Calculated properties

PBEsol predicts that AlP (space group P63/mmc) has an energy of formation of -0.32 eV/atom. As measured, AlP (sphalerite, F-43m) has a formation enthalpy of -166.6 kJ/mol. r2SCAN+D3(BJ)-ATM predicts that C$_{18}$H$_{14}$O$_{2}$S$_{2}$ (space group P$\bar{1}$) (under 1 GPa pressure) has a volume of 9.6 Å³/atom. Experimentally, C18H14O2S2 (P-1) at ambient pressure has a volume of 10.94 Å³/atom (293 K, diffraction). PET-MAD-S 1.6 (machine-learned potential) predicts that ordered Mg$_{0.2}$Hg$_{0.8}$S$_{0.4}$Se$_{0.6}$ (space group Imm2) has a lowest optical phonon at the zone centre (negative if imaginary) of 20.69 cm⁻¹. MACE-MPA-0 (machine-learned potential) gives Al$_{2}$Rh$_{2}$Si (space group P$\bar{3}$m1) a volume of 15.1 Å³/atom.